MgHfN2 [I41/amd] / r2SCAN with independent particles and HSE06's gap, at long wavelengths / long-wave birefringence by independent particles 0.033 / long-wave refractive index by independent particles 2.62
chalcopyrite CuAlS2 [I-42d, No. 122] / r2SCAN with independent particles and HSE06's gap, at long wavelengths / long-wave birefringence by independent particles 0.023 / long-wave refractive index by independent particles 2.35 [observed: refractive index = 2.4 (chalcopyrite)]
Sr3Sc2Ge3O12 [Ia-3d, No. 230] / r2SCAN with independent particles and HSE06's gap, at long wavelengths / long-wave birefringence by independent particles 0.000 / long-wave refractive index by independent particles 1.82
Mg8V5O16 [Cm, No. 8] / r2SCAN+U with independent particles and r2SCAN+U's gap, at long wavelengths / long-wave birefringence by independent particles 0.808 / long-wave refractive index by independent particles 2.39
Cu2Al2Te3Se [C2, No. 5] / r2SCAN+rVV10 with independent particles and HSE06's gap, at long wavelengths / long-wave birefringence by independent particles 0.015 / long-wave refractive index by independent particles 2.77
beta-TaON [P21/c, No. 14] / r2SCAN+rVV10 with independent particles and HSE06's gap, at long wavelengths / long-wave birefringence by independent particles 0.200 / long-wave refractive index by independent particles 2.68
MgTa2O6 [P42/mnm, No. 136] / r2SCAN with independent particles and HSE06's gap, at long wavelengths / long-wave birefringence by independent particles 0.088 / long-wave refractive index by independent particles 2.10 [observed: refractive index = 2.18 (along c, direct focusing in a polarizing microscope)]
wurtz-stannite Cu2ZnSiS4 / r2SCAN+rVV10 with independent particles and HSE06's gap, at long wavelengths / long-wave birefringence by independent particles 0.075 / long-wave refractive index by independent particles 2.50
Cu2MgGeTe4 [I-42m] / r2SCAN with independent particles and HSE06's gap, at long wavelengths / long-wave birefringence by independent particles 0.223 / long-wave refractive index by independent particles 3.27
ordered Mg0.2Zn0.8Te [I-4, No. 82] / r2SCAN+rVV10 with independent particles and G0W0's gap, at long wavelengths / long-wave birefringence by independent particles 0.000 / long-wave refractive index by independent particles 2.56
In3AlP4 [P-43m] / r2SCAN+rVV10 with independent particles and HSE06's gap, at long wavelengths / long-wave birefringence by independent particles 0.000 / long-wave refractive index by independent particles 2.93
Dy2VO5 [P21/c] / r2SCAN+U with independent particles and r2SCAN+U's gap, at long wavelengths / long-wave birefringence by independent particles 0.159 / long-wave refractive index by independent particles 2.11